Formula  Space group  Case  experiment  Functional  Remark  Result
Tl2WO6  P21/c  -  -  HSE  -  calculated band gap 2.7 eV
Ti2W3N6  P63/mcm  -  -  r²SCAN  -  density 10.70 g/cm^3; energy relative to the most stable decomposition products -21 meV per atom; E_coh 6.71 eV atom⁻¹; electronic density of states at the Fermi level N(EF) 0.11 per eV per atom
monoclinic SrAs2O4  P2_1/c  -  -  HSE  -  mean atomic volume 16 A^3/atom
monoclinic Ca3N2  C2/m  -  Ca3N2 (α, anti-bixbyite, Ia-3): band gap = 1.55 eV  HSE  -  calculated band gap 2.2 eV
orthorhombic ScMoCo2SiAs  Pmn2_1  -  -  r²SCAN+rVV10  -  modulus of rigidity (G) 110 GPa; elastic modulus 277 GPa
monoclinic In3Al3SiS8  C2  -  -  HSE  -  calculated lowest direct bandgap 2.06 eV
triclinic Al2Ge5O13  P-1  -  -  r²SCAN+rVV10  -  ΔHf -2.2 eV atom⁻¹
Cr2VBO6  Pnma  (121) surface  -  r²SCAN  -  surface energy 1.7 J m-2
trigonal BiSiBO5(10-10) surface  P3_1  -  -  r²SCAN  -  surface energy 0.8 J m-2
rhombohedral Ni3TeO6  R3  -  -  HSE  the magnetic order is undecided  magnetic moment per atom 0.0 μB per atom
HfZrO2S2  P21  Te on S's site  -  the study of a defect (r²SCAN, along one configuration coordinate)  -  defect luminescence FWHM at 300 K 0.42 eV; HR factor of the defect 11.0
cubic RhHg4  Im-3m  -  -  r²SCAN+rVV10  -  density 12.53 g/cm^3; energy relative to the most stable decomposition products -28 meV per atom; E_coh 1.82 eV atom⁻¹; electronic density of states at the Fermi level N(EF) 0.45 per eV per atom
cubic Ra7Ti8O24  Pm-3m  -  -  r²SCAN+rVV10  -  mean atomic volume 13 A^3/atom
Na2MgSiS4  I-42m  -  -  HSE  -  calculated band gap 4.3 eV
monoclinic GdBi6Ge5SbTe14  Cm  -  -  PBE0  -  PBE0 band gap 1.70 eV
tetragonal FeAlN2  I-42d  -  -  r²SCAN  -  ΔHf -0.8 eV atom⁻¹
triclinic Cs6K2BaTi2O9  P-1  -  -  r²SCAN  -  ΔHf -2.2 eV atom⁻¹
CuIn3V4O16  P2/m  -  -  r²SCAN+U  -  modulus of rigidity (G) 48 GPa; elastic modulus 121 GPa
trigonal Hf4In2C3(0001) surface  P-3m1  -  -  RPBE  on (0001), next to In  Ea(H2(g) dissociative adsorption, RPBE) 1.33 eV; RPBE energy of the H2 dissociation transition state relative to the gas-phase molecule and clean surface 1.33 eV; DFT-RPBE energy of side-by-side H2 dissociation products 0.60 eV
cubic Sr4AlTi3O12  Im-3m  -  -  r²SCAN  the magnetic order is undecided  magnetic moment per atom 0.0 μB per atom
tetragonal IrPd12Pt12Cu7  P4/mmm  -  -  r²SCAN  -  density 15.40 g/cm^3; energy relative to the most stable decomposition products 21 meV per atom; E_coh 4.82 eV atom⁻¹; electronic density of states at the Fermi level N(EF) 0.96 per eV per atom
orthorhombic LiAlB8  Pmn2_1  -  -  r²SCAN  -  modulus of rigidity (G) 136 GPa; elastic modulus 317 GPa
tetragonal Nd2ThO4Te  P4/mmm  -  -  HSE06 with spin-orbit coupling where it matters, at 300 K  without spin-orbit coupling  n-type DOS effective mass md* at the HSE06 level 6.39 mₑ
rhombohedral MgZnHf2N4  R3m  -  -  r²SCAN  -  bulk modulus K 191 GPa
TaPtAl  Imma  -  -  r²SCAN  -  bulk modulus K 229 GPa
tetragonal Sc10Zr5Ru10Ag9Si(001) surface  I4  -  -  RPBE  on the Ag4Si side of (001), next to Sc and Si  Ea(H2(g) dissociative adsorption, RPBE) 0.64 eV; RPBE energy of the H2 dissociation transition state relative to the gas-phase molecule and clean surface 0.64 eV
rock-salt LaS  Fm-3m  -  formation enthalpy = -456 kJ/mol (298 K)  r²SCAN  -  ΔHf -2.4 eV atom⁻¹
rhombohedral GaTe  R3m  -  GaTe (C2/m): band gap = 1.66 eV (298 K); GaTe (P63/mmc): smallest direct gap = 1.45 eV (film, optical transmission); GaTe (monoclinic, C2/m): density = 5.44 g/cm³  HSE06+D3  -  calculated lowest direct bandgap 1.33 eV; calculated SOC-corrected band gap 0.54 eV; density 5.71 g/cm^3; energy relative to the most stable decomposition products 6 meV per atom
tetragonal AgCuBeSiTe4  I-4  H_i  -  r²SCAN, against HSE06's band edges  -  donor ionization energy 1.13 eV; EA − EV 0.63 eV; distance of the deepest charge transition level from the closer band edge 0.63 eV; formation energy of interstitial H⁺ with the Fermi level at the valence band maximum 1.23 eV
triclinic Na2Y14IrO14I19  P-1  -  -  r²SCAN  -  ΔHf -2.6 eV atom⁻¹
La3RuIr2In3  P-62m  -  -  r²SCAN  -  density 9.91 g/cm^3; E_coh 5.05 eV atom⁻¹; electronic density of states at the Fermi level N(EF) 0.814 per eV per atom
orthorhombic Ba5NiBi2  Pnnm  -  -  r²SCAN+rVV10  -  density 5.80 g/cm^3; E_coh 3.30 eV atom⁻¹; electronic density of states at the Fermi level N(EF) 0.172 per eV per atom